Simulation summary

* HfTiN2 (P-6m2), (11-20) surface, 9.0 Å film: DFT (LDA) work function Φ 4.1 eV
* FeS (iron monosulfide) (Pnma), (001) slab, 11.1 Å thin film: optB86b-vdW (remark: doubtful) work function Φ 5.4 eV
* GeRu2Si (P2_1), (100) slab, 9.5 Å thin film: DFT-PBEsol work function Φ 4.7 eV
* Ag2Al2Cu (Immm), (010) slab, 5.9 Å thin film: DFT-PBE work function Φ 4.3 eV
* hcp copper, (0001) slab, 12.3 Å thin film: DFT-PBEsol work function Φ 5.0 eV [measured: Cu (Fm-3m): work function 4.65 eV (clean metal electrode)]
* MoSeTe (Pm), nanosheet, 1-layer slab: PBE+D3(BJ) work function Φ 4.6 eV
* PtSn4 (Ccce), (110) surface, 5.6 Å film: DFT-PBE work function Φ 4.3 eV [measured: PtSn4 (orthorhombic PtSn4, Ccce): work function 4.7 eV (film, (010) face, photoemission secondary electron cut-off)]
* MoN2Ta (P-3m1), (10-10) slab, 9.9 Å thin film: DFT-PBE work function Φ 4.3 eV
* AlCTa2 (R-3m), (11-20) slab, 7.7 Å thin film: DFT-PBEsol work function Φ 3.8 eV
* CaB6 (Pm-3m), (110) surface, 14.7 Å film: DFT-PBEsol work function Φ 5.1 eV [measured: CaB6 (Pm-3m): work function 2.9 eV (effective Richardson value, thermionic emission)]
* Co3B (tricobalt boride) (Pnma), (001) slab, 6.5 Å thin film: DFT-PBEsol work function Φ 5.1 eV
* CoAg (P-6m2), (11-20) surface, 8.1 Å film: DFT-PBE work function Φ 4.2 eV